Task: estimate the LDA result for Zr$_4$HfC$_4$P (I4/mmm).
Answer: density of states within about 0.2 eV of the Fermi level 0.209 states/eV per atom

Task: estimate the SCAN result for Mo$_4$WCr$_7$V$_2$Ta$_2$ (I$\bar{4}$2m).
Answer: density of states within about 0.4 eV of the Fermi level 0.596 states/eV per atom

Q: What does r2SCAN0+SOC give for NaCu3ZrSe2S2 (Cmm2)?
A: The calculated smallest direct gap is 3.856 eV and the median energy of the optical transitions is 7.725 eV.

Q: What does r2SCAN+D3(BJ)-ATM give for C$_8$H$_8$O$_2$Te$_2$ (P$\bar{1}$) (ε$_{biax}$ = -0.5% in the (001) plane)?
A: The volume is 11.6 Å³/atom.

Task: estimate the LDA result for Mo$_3$WS$_2$Se$_4$Te$_2$ (P3m1) (remark: doubtful: so small a gap may close between the k-points).
Answer: calculated band gap 0.08 eV

Q: What does HSE06 give for Cu2SO3 (P21/c) (+0.8% biaxial strain in the (010) plane)?
A: The calculated smallest direct gap is 3.472 eV and the median energy of the optical transitions is 8.491 eV.

Task: estimate the HLE16 result for Sc$_4$Ba$_3$O$_9$ (R$\bar{3}$).
Answer: calculated band gap 3.83 eV

Q: What does PBEsol give for Mo$_2$PbSrO$_8$ (I$\bar{4}$) (uniaxially strained by +1.6% along [001])?
A: The energy relative to the unstrained cell is 0.679 meV/atom and the uniaxial stress, positive in tension is 1.131 GPa.

Task: estimate the SCAN result for La2Cr2C3 (C2/m) (remark: doubtful: it includes the strain energy of another functional's geometry).
Answer: formation energy -0.28 eV/atom

Task: estimate the MACE-MPA-0 (machine-learned potential) result for B$_5$P$_2$AsSb$_2$ (P1) (P1 configuration, 44% heteroatomic pairs).
Answer: volume 14.7 Å³/atom

Q: What does HSE06 give for CrNiF6 (R-3) (-3% biaxial strain in the (0001) plane)?
A: The strain normal to the (0001) plane is 1.660 %.

Q: What does SG4 give for Li10Zn4O9 (P42/nmc) (+0.5% biaxial strain in the (001) plane)?
A: The hole mass (harmonic mean over directions) is 1.706 m_e.

Q: What does HSE06+D3 give for Mo$_3$S$_4$Se$_2$ (Cm)?
A: The shortest distance from Se to its first shell of neighbours is 2.500 Å and the longest distance from Se to its first shell of neighbours is 2.506 Å.

Task: estimate the SevenNet-l3i5 (machine-learned potential) result for Al$_5$RhNi$_2$ (P2).
Answer: volume 13.6 Å³/atom

Task: estimate the HSE06+D3(BJ) result for P$_4$S$_9$ (P2$_1$/c).
Answer: volume 23.7 Å³/atom
When it is measured, the volume is 25.03 Å³/atom (diffraction).

Q: What does PBEsol give for AlCoU (P$\bar{6}$2m) (+2.25% biaxial strain in (0001), no Poisson relaxation)?
A: The mean distance to the nearest neighbour is 2.626 Å, the shortest distance from Al to its first shell of neighbours is 2.525 Å and the longest distance from Al to its first shell of neighbours is 3.137 Å.

Q: What does MGGAC give for WNiCoCu (F-43m) (on the lattice of WRhCoCu) (remark: doubtful)?
A: The density of states within about 0.2 eV of the Fermi level is 0.306 states/eV per atom and the largest spin moment on one atom is 1.671 μB.

Task: estimate the SCAN0 result for Bi$_4$Ag$_2$Mg$_2$Sr$_3$ (P$\bar{3}$m1).
Answer: calculated band gap 0.45 eV

Task: estimate the SCAN result for PtNa$_2$S$_2$ (Immm) (remark: doubtful).
Answer: mean electron effective mass 0.43 m_e

Q: What does PET-OMat-S (machine-learned potential) give for InBSb$_2$ (R3m)?
A: The elastic constant C44 is 18.68 GPa, the Poisson's ratio (Hill average) is 0.346, the Vickers hardness (empirical estimate) is 2.366 GPa, the longitudinal speed of sound in a polycrystal is 3.359 km/s, the transverse speed of sound in a polycrystal is 1.629 km/s and the elastic Debye temperature is 184.1 K.

Q: What does PBEsol give for Co$_3$Ru$_3$MoTa (P$\bar{4}$m2)?
A: The volume is 12.8 Å³/atom.

Task: estimate the PBEsol result for cubic antiperovskite SnSr$_3$O (ε$_{biax}$ = -2% in the (001) plane).
Answer: reflectance at 589 nm 38.85 %, refractive index at 589 nm 3.341, extinction coefficient at 589 nm 1.735, refractive index at 193 nm 0.949 and extinction coefficient at 193 nm 1.404

Task: estimate the TASK result for C$_8$H$_7$BrS$_2$ (P$\bar{1}$).
Answer: mean electron effective mass 3.52 m_e

Q: What does PBEsol give for ZnCo (P4/mmm) (remark: doubtful)?
A: The net magnetic moment is 0.56 μB/atom.

Q: What does SevenNet-0 (machine-learned potential) give for MoNi$_2$Te$_6$ (C2/m) (remark: not the ground state; doubtful: it includes the strain energy of another functional's geometry)?
A: The formation energy is -0.20 eV/atom.

Q: What does GFN1-xTB (tight binding) give for Sn4Ge10SiC (P1) (-1.5% biaxial strain in the (001) plane)?
A: The energy relative to the unstrained cell is 0.472 meV/atom and the mean in-plane stress, positive in tension is -0.421 GPa.

Task: estimate the LDA result for Ir$_4$SiGe (Pmn2$_1$) (remark: doubtful: it includes the strain energy of another functional's geometry).
Answer: formation energy -0.29 eV/atom

Task: estimate the PET-MAD-S 1.6 (machine-learned potential) result for Sr2TaO4 (I4/mmm) (+3% uniaxial strain along [100]).
Answer: energy relative to the unstrained cell 8.807 meV/atom and uniaxial stress, positive in tension 6.286 GPa

Q: What does r2SCAN give for Ga$_3$B$_2$SbN$_3$As$_3$ (P31m) (at p = 1.5 GPa)?
A: The calculated band gap is 0.00 eV.

Q: What does r2SCAN+D3(BJ) give for Sn$_6$H$_{16}$O$_4$P$_2$ (P$\bar{1}$) (+1.5% biaxial strain in (100), no Poisson relaxation)?
A: The mean electron effective mass is 0.58 m_e.

Q: What does r2SCAN give for B$_2$Al$_4$N$_3$As$_3$ (Cm) (remark: doubtful: the result may have an error that comes from the set-up or the analysis)?
A: The mean distance from the B site to its first shell of neighbours is 1.988 Å.

Task: estimate the HSE06 result for LaMg$_2$Er (Fm$\bar{3}$m) (remark: doubtful).
Answer: density of states within about 0.2 eV of the Fermi level 0.786 states/eV per atom and spin polarisation near the Fermi level -8.09 %